[PBEsol] (110) NiFeB surface (space group #69), film thickness 7.1 Å: work function = 4.6 eV
[PBEsol] HfZr7C5N3 (space group Cm): density of states within about 0.4 eV of the Fermi level = 0.231 states/eV per atom, energy of mixing from HfZr7N8 and HfZr7C8 in the C2/m structure = -45.67 meV/atom
[PBE] (001) molybdenum(IV) telluride surface (space group #205), film thickness 13.5 Å: theoretical band gap = 0.0 eV; vs experimental value: bulk MoTe2 (2H, P63/mmc): band gap = 1.0 eV
[PBE+D3(BJ)] TiPtTe4 (space group C2/m): volume = 26 Å³ per atom
[SevenNet-l3i5 (machine-learned potential)] Sr3Ti2SnO9 (space group P4/mmm), F substituting for O (site 1 of 4), 1 in 18: substitution energy = -0.5 eV
[PBEsol] MnFeNi2 (space group I-4m2), (100) surface, 5.2 Å film (remark: not the ground state): mean distance to the nearest neighbour = 2.420 Å, distance between the film's outermost nuclei = 3.651 Å, shortest distance between two atoms = 2.377 Å
[r²SCAN] RbCsClI (space group #99), neutral Rb-site vacancy, 32 atoms per supercell: mean outward shift of the defect site's first shell of neighbours = 0.105 Å, largest shift of a host atom = 0.753 Å
[PBEsol] (010) ZrSiC2 surface (space group #26), film thickness 6.2 Å: electron affinity = 3.7 eV